{"formula": "Y2CS", "sg": "R3m", "case": "-2.25% biaxial strain in the (11-20) plane, other dimensions held", "xc": "PBEsol0", "calculated minimum vertical band gap [eV]": 1.583}
{"formula": "AuNSr2", "sg": "R-3m, no. 166", "xc": "WC", "mean atomic volume [Å³ per atom]": 23.4, "expt.": "AuNSr2 (Cmcm): volume 23.61 Å³/atom (diffraction)"}
{"formula": "LuScTi4Co6", "sg": "I4/mmm", "xc": "r²SCAN+rVV10", "E_form [eV/atom]": -0.39}
{"formula": "B2CuPt", "sg": "I-4m2, no. 119", "case": "external pressure of 4.5 GPa", "xc": "r2SCAN", "mean atomic volume [Å³ per atom]": 12.3}
{"formula": "GaN3Sc2", "sg": "Pmmn, no. 59", "xc": "LDA", "mean atomic volume [Å³ per atom]": 10.3}
{"formula": "Pt2Ta", "sg": "Cmcm, no. 63", "xc": "HSE12s", "remark": "doubtful: it includes the strain energy of another functional's geometry", "energy relative to the I4/mmm phase [meV/atom]": -1.50}
{"formula": "Mg7Se6Te", "sg": "R3m, no. 160", "xc": "r2SCAN", "harmonic mean of the directional hole effective masses [m0]": 0.534}
{"formula": "wurtzite CdSe", "sg": "P63mc, no. 186", "case": "biaxially strained by +2% in the (10-10) plane", "xc": "PBEsol on HSE06 bands + SOC", "isotropically averaged electron mobility μe at 300 K [cm²/(V s)]": 710.6, "mean μe in the strained plane at 300 K [cm²/(V s)]": 717.7, "electron drift mobility at 300 K, perpendicular to the strain plane [cm²/(V s)]": 696.4, "orientation-averaged mobility of holes at 300 K [cm²/(V s)]": 50.52, "μp (∥ strained plane, avg., 300 K) [cm²/(V s)]": 31.73, "hole mobility perpendicular to the strained plane at 300 K [cm²/(V s)]": 88.10, "expt.": "unstrained CdSe (P63mc): hole mobility 50 cm²/(V s) (300 K); unstrained CdSe (hexagonal (α), P63mc): electron mobility 650 cm²/(V s)"}